Computed values

## nickel hexathiohypodiphosphate in C2/m
MS2 results
remark: in its own antiferromagnetic order
net magnetic moment μ: 0.00 Bohr magnetons per atom

## tetragonal AuCsI₃ perovskite in I4/mmm, geometry: r2SCAN-rVV10
DD-RSH-CAM results
remark: without spin–orbit coupling, which may invert its bands
computed band gap: 0.85 eV
experiment: band gap = 1.06 eV (powder, optical absorption edge)

## TmNi2B2C in I4/mmm
optB86b-vdW results
remark: 4f moments left out
net magnetic moment μ: 0.00 Bohr magnetons per atom

## germanium
PBEsol results
average volume per atom: 22.9 Å3/atom
experiment: volume = 22.63 Å³/atom (diffraction)

## cubic caesium lead chloride in Pm-3m
r²SCAN-L results
a: 5.665 Å
experiment: a = 5.605 Å (perovskite, high-temperature form, above 47 C)

## alpha-MoSi2 in I4/mmm
PBE0 results
isotropic modulus of rigidity: 209 GPa
effective isotropic Young modulus Y: 482 GPa
isotropic Poisson's ratio: 0.155
C11: 455 GPa
C12: 121 GPa
C13: 96.1 GPa
experiment: shear modulus = 162.9 GPa (tetragonal, 298 K, about 95% dense, 5.966 g/cc), Young's modulus = 407 GPa, Poisson's ratio = 0.165 (tetragonal, about 95% dense, 5.991 g/cc), C11 = 417 GPa, C12 = 104.2 GPa, C13 = 87.5 GPa (C11b, single crystal, 0 K values)

## tetragonal lead(II) titanate in P4mm
optB86b-vdW results
a: 3.896 Å
c: 4.208 Å
experiment: a = 3.897 Å (tetragonal perovskite, ceramic, X-ray diffraction)

## bismuth tellurium iodide in P3m1
HSE06+D3 results
average volume per atom: 35.6 Å3/atom

## gallium monoarsenide
PBE0 results
isotropic modulus of rigidity: 48.2 GPa
effective isotropic Young modulus Y: 119 GPa
isotropic Poisson's ratio: 0.231
C11: 119 GPa
C12: 51.0 GPa
C13: 51.0 GPa
experiment: shear modulus = 46.6 GPa, Young's modulus = 116 GPa, Poisson's ratio = 0.24, C11 = 119 GPa (cubic, 298 K), C12 = 53.8 GPa (cubic, single crystal)

## TmAu3 in Pmmn
r²SCAN results
average volume per atom: 19.2 Å3/atom
experiment: volume = 18.83 Å³/atom (diffraction)

## hexagonal tungsten monocarbide
PBE0 results
K0: 429 GPa
experiment: bulk modulus = 384 GPa (WC-type (Bh), given as compressive modulus)

## indium monophosphide
vdW-DF-cx results
sound velocity, longitudinal: 4.74 km/s
transverse elastic wave velocity: 2.55 km/s
θ_Debye: 285 K
experiment: longitudinal speed of sound = 5.16 km/s, transverse speed of sound = 3.1 km/s, Debye temperature = 321 K